Simulation summary

sulvanite-type copper tantalum telluride by r²SCAN+rVV10 and r²SCAN → main Raman peak position 181 1/cm, percent of the area under the Raman spectrum due to the strongest band 60, Raman scattering efficiency of the most intense mode 8900 ×10⁻⁹ per cm per sr, Raman scattering efficiency dS/dΩ summed over all modes 15000 ×10⁻⁹ per cm per sr, mean ε∞ 8.85
CaCu5-type SrCu₅ by r²SCAN → main Raman peak position 123 1/cm
Sc₂MoO₆ [P4₂/mnm] by r²SCAN → main Raman peak position 812 1/cm, percent of the area under the Raman spectrum due to the strongest band 39, Raman scattering efficiency of the most intense mode 910 ×10⁻⁹ per cm per sr, Raman scattering efficiency dS/dΩ summed over all modes 2300 ×10⁻⁹ per cm per sr, mean ε∞ 5.66
ZnSb₂F₁₂ (zinc hexafluoroantimonate) [P1̄] by r²SCAN+rVV10 and r²SCAN → main Raman peak position 628 1/cm, percent of the area under the Raman spectrum due to the strongest band 40, Raman scattering efficiency of the most intense mode 70 ×10⁻⁹ per cm per sr, Raman scattering efficiency dS/dΩ summed over all modes 180 ×10⁻⁹ per cm per sr, mean ε∞ 2.23
α-PbO2-type germanium dioxide by r²SCAN → main Raman peak position 407 1/cm, percent of the area under the Raman spectrum due to the strongest band 35, Raman scattering efficiency of the most intense mode 36 ×10⁻⁹ per cm per sr, Raman scattering efficiency dS/dΩ summed over all modes 100 ×10⁻⁹ per cm per sr, mean ε∞ 4.11; vs observed: GeO2 (P42/mnm): electronic permittivity = 4.4 (along c)
Al₂Sn₂S₅ [Pna2₁] by r²SCAN → main Raman peak position 56 1/cm, percent of the area under the Raman spectrum due to the strongest band 10, Raman scattering efficiency of the most intense mode 1700 ×10⁻⁹ per cm per sr, Raman scattering efficiency dS/dΩ summed over all modes 17000 ×10⁻⁹ per cm per sr, mean ε∞ 6.81
Cs₂LiVO₄ [Cmc2₁] by r²SCAN → main Raman peak position 847 1/cm, percent of the area under the Raman spectrum due to the strongest band 27, Raman scattering efficiency of the most intense mode 83 ×10⁻⁹ per cm per sr, Raman scattering efficiency dS/dΩ summed over all modes 310 ×10⁻⁹ per cm per sr, mean ε∞ 2.95
YWN₃ [C2/c] by r²SCAN → main Raman peak position 994 1/cm, percent of the area under the Raman spectrum due to the strongest band 35, Raman scattering efficiency of the most intense mode 1600 ×10⁻⁹ per cm per sr, Raman scattering efficiency dS/dΩ summed over all modes 4600 ×10⁻⁹ per cm per sr, mean ε∞ 6.47
Rb₃SmP₂S₈ [P2₁] by r²SCAN+rVV10 and r²SCAN → main Raman peak position 429 1/cm, percent of the area under the Raman spectrum due to the strongest band 35, Raman scattering efficiency of the most intense mode 480 ×10⁻⁹ per cm per sr, Raman scattering efficiency dS/dΩ summed over all modes 1400 ×10⁻⁹ per cm per sr, mean ε∞ 3.99
Cu₃SbS₃ [P2₁2₁2₁] by r²SCAN → main Raman peak position 325 1/cm, percent of the area under the Raman spectrum due to the strongest band 41, Raman scattering efficiency of the most intense mode 11000 ×10⁻⁹ per cm per sr, Raman scattering efficiency dS/dΩ summed over all modes 28000 ×10⁻⁹ per cm per sr, mean ε∞ 9.29
NiAs-type cobalt monoantimonide by r²SCAN → main Raman peak position 149 1/cm
Al₈SiO₁₄ [Pmc2₁] by r²SCAN → main Raman peak position 60 1/cm, percent of the area under the Raman spectrum due to the strongest band 10, Raman scattering efficiency of the most intense mode 7.1 ×10⁻⁹ per cm per sr, Raman scattering efficiency dS/dΩ summed over all modes 69 ×10⁻⁹ per cm per sr, mean ε∞ 2.64